Task: estimate the PBE result for TiP (titanium phosphide) (P63/mmc, #194).
Answer: volume per atom 16 Å3/atom

Task: estimate the PET-OMAD-S (machine-learned potential) result for beta-cristobalite SiO2 (I-42d) (+2.25% biaxial strain in the (001) plane).
Answer: volume per atom 16 Å3/atom
In experiments on unstrained SiO2 (P3221), the volume is 12.54 Å³/atom (diffraction).

Task: estimate the PBEsol result for half-Heusler SnNiHf.
Answer: volume per atom 18 Å3/atom
Experiment gives it a volume of 18.77 Å³/atom (diffraction).

Task: estimate the PBE result for ordered GaSb0.25As0.75 (P-43m, #215).
Answer: volume per atom 25 Å3/atom

Task: estimate the LDA result for ordered Hf0.25Ti0.75N (P-6m2, #187).
Answer: volume per atom 10 Å3/atom

Task: estimate the r2SCAN+D3(BJ) result for 1T-SnS2 (+1% isotropic strain within the (0001) plane).
Answer: volume per atom 23 Å3/atom

Q: What does PET-OMAD-S (machine-learned potential) give for ε-FeSi (P213, #198)?
A: The volume per atom is 11 Å3/atom.

Task: estimate the bond-order (force field) result for ZnTe (zinc telluride) (at 1.5 GPa).
Answer: volume per atom 27 Å3/atom
When ZnTe (F-43m) at ambient pressure is measured, the volume is 28.22 Å³/atom (diffraction).